OFR2 gives hcp Tm (P63/mmc) an atomic volume of 29.4 Å³/atom. Measurements on it find a volume of 30.27 Å³/atom (diffraction). HSE06, corrected for spin-orbit coupling predicts that orthorhombic cesium lead bromide has a heat of formation of -1.36 eV atom⁻¹. rev-vdW-DF2 predicts that magnesite (magnesium carbonate) has a lattice parameter along the a axis of 4.664 Å and a c-axis length of 14.994 Å. Measurements on it find a = 4.633, c = 15.016 Å (magnesite). BLYP predicts that manganese bismuth telluride (R-3m) (remark: it relaxed far from the starting structure) has an atomic volume of 49.2 Å³/atom. In experiments on it, the volume is 31.69 Å³/atom (diffraction).